Calculated properties

At the r2SCAN level, tetragonal YNi2B2C (space group I4/mmm) shows a highest phonon frequency of 1277 cm-1, a mean phonon frequency of 383 cm-1, a Debye temperature of the mean phonon frequency of 735 K, a widest phonon gap of 425 cm-1, a zero point energy of 71.2 meV/atom and an isochoric specific heat at 298 K of 0.470 J/(g K). Measurements on it find a Debye temperature of 525 K (body-centred tetragonal borocarbide, single crystal, from elastic constants, resonant ultrasound spectroscopy).
At the r2SCAN + spin-orbit coupling level, tetragonal CuGa5S8 (space group P-42m) shows a undoped Seebeck coefficient (a, 900 K) of -569 μV/K and a undoped Seebeck coefficient (c, 900 K) of -822 μV/K.
According to r2SCAN+U, rhombohedral La2CoCrO6 (space group R-3) (at 600 K) has a lattice thermal conductivity of 2.1 W/(m K), an isotopically pure lattice thermal conductivity of 2.1 W/(m K), a lattice thermal conductivity in 100 nm grains of 2.0 W/(m K), a lattice thermal diffusivity of 0.62 mm²/s, an isochoric heat capacity of 3.39 MJ/(m³ K) and a heat capacity weighted anharmonic linewidth percent of frequency of 6.1.
At the r2SCAN+U level, rhombohedral La2CuCoO6 (space group R-3) shows a nearest neighbours (Co–O) of 1.96 Å, a nearest neighbours (Cu–O) of 1.97 Å and a nearest neighbours (La–O) of 2.44 Å.
According to r2SCAN, tetragonal Ta5W3 (space group P4/mmm) has a rms displacement at 298 K (Ta, c) of 0.057 Å, a rms displacement at 298 K (Ta, perpendicular to c) of 0.060 Å, a rms displacement at 298 K (W, c) of 0.058 Å and a rms displacement at 298 K (W, perpendicular to c) of 0.056 Å.
At the r2SCAN + spin-orbit coupling level, tetragonal CaCuN (space group P42/mmc) (remark: The undoped crystal's own electrons and holes change the coefficient by 10 μV/K or more up to 10¹⁹ per cm³ at 600 K and up to 10²⁰ at 900 K, and the second set's often at heavier doping and lower temperature too. Those values, of which some even have their sign reversed, hang on the gap, and on giving electrons and holes the same relaxation time. r2SCAN usually makes a gap too narrow. HSE06 gives these bands a gap of 1.36 eV) shows a undoped Seebeck coefficient with scattering by density of states (300 K) of -693 μV/K, a undoped Seebeck coefficient with scattering by density of states (600 K) of -348 μV/K and a undoped Seebeck coefficient with scattering by density of states (900 K) of -261 μV/K.
At the r2SCAN level, triclinic Tm2Cu(SO4)2(TeO3)2 (space group P-1) (at 600 K) shows a frequency below which heat is carried in 100 nm grains (50%) of 50 cm-1 and a frequency below which heat is carried in 100 nm grains (90%) of 465 cm-1.
According to r2SCAN + spin-orbit coupling, mobile electrons in beta-Sn2P2O7 (space group P-1) has a Seebeck coefficient at 300 K (doping 1e+18 per cm³) of -480 μV/K, a Seebeck coefficient at 300 K (doping 1e+19 per cm³) of -285 μV/K, a Seebeck coefficient at 300 K (doping 1e+20 per cm³) of -118 μV/K and a Seebeck coefficient at 300 K (doping 1e+21 per cm³) of 8 μV/K.
According to r2SCAN, half-Heusler TmNiSb (at 600 K) has a frequency below which heat is carried (50%) of 67 cm-1 and a frequency below which heat is carried (90%) of 146 cm-1.
According to r2SCAN, rhombohedral Cu2MnCr3Se8 (space group R-3m) has a vibrational free energy (50 K) of 31 meV/atom, a vibrational free energy (100 K) of 28 meV/atom, a vibrational free energy (200 K) of 10 meV/atom, a vibrational free energy (298 K) of -19 meV/atom, a vibrational free energy (600 K) of -151 meV/atom and a vibrational free energy (1000 K) of -385 meV/atom.
According to r2SCAN + spin-orbit coupling, positive charge carriers (holes) in monoclinic In2GeS4 (space group C2/m) (remark: The undoped crystal's own electrons and holes change the coefficient by 10 μV/K or more up to 10¹⁹ per cm³ at 900 K, and the second set's often at heavier doping and lower temperature too. Those values hang on the gap, and on giving electrons and holes the same relaxation time. r2SCAN usually makes a gap too narrow. HSE06 gives these bands a gap of 1.15 eV) has a Seebeck coefficient at 600 K (doping 1e+18 per cm³) of 631 μV/K, a Seebeck coefficient at 600 K (doping 1e+19 per cm³) of 438 μV/K, a Seebeck coefficient at 600 K (doping 1e+20 per cm³) of 245 μV/K and a Seebeck coefficient at 600 K (doping 1e+21 per cm³) of 86 μV/K.
According to r2SCAN + spin-orbit coupling, electrons in TiGeO4 (space group Cmmm) has a Seebeck coefficient at 900 K (doping 1e+18 per cm³) of -612 μV/K, a Seebeck coefficient at 900 K (doping 1e+19 per cm³) of -414 μV/K, a Seebeck coefficient at 900 K (doping 1e+20 per cm³) of -228 μV/K and a Seebeck coefficient at 900 K (doping 1e+21 per cm³) of -103 μV/K.
According to r2SCAN, triclinic Na2HfSi2O7 (space group P-1) (at 300 K) has a lattice thermal conductivity of 2.0 W/(m K), an isotopically pure lattice thermal conductivity of 2.1 W/(m K), a lattice thermal conductivity in 100 nm grains of 1.8 W/(m K), a lattice thermal diffusivity of 0.86 mm²/s, an isochoric heat capacity of 2.37 MJ/(m³ K) and a heat capacity weighted anharmonic linewidth percent of frequency of 3.8.
According to r2SCAN, triclinic Cu3(PO4)2 (space group P-1) (at 300 K) has a lattice thermal conductivity (a) of 6.6 W/(m K), a lattice thermal conductivity (b) of 3.5 W/(m K) and a lattice thermal conductivity (c) of 6.4 W/(m K).
According to HSE06 + spin-orbit coupling, tetragonal BaInGeF (space group P4/nmm) has a undoped conductivity over relaxation time (300 K) of 100 ×10¹⁸ per Ω m s, a undoped conductivity over relaxation time (600 K) of 110 ×10¹⁸ per Ω m s and a undoped conductivity over relaxation time (900 K) of 110 ×10¹⁸ per Ω m s.
According to r2SCAN + spin-orbit coupling, holes in CaBeB2O5 (space group P21/c) (remark: The holes are so heavy that they may hop rather than move in bands, which the calculation assumes) has a Seebeck coefficient at 300 K (doping 1e+18 per cm³) of 758 μV/K, a Seebeck coefficient at 300 K (doping 1e+19 per cm³) of 560 μV/K, a Seebeck coefficient at 300 K (doping 1e+20 per cm³) of 362 μV/K and a Seebeck coefficient at 300 K (doping 1e+21 per cm³) of 169 μV/K.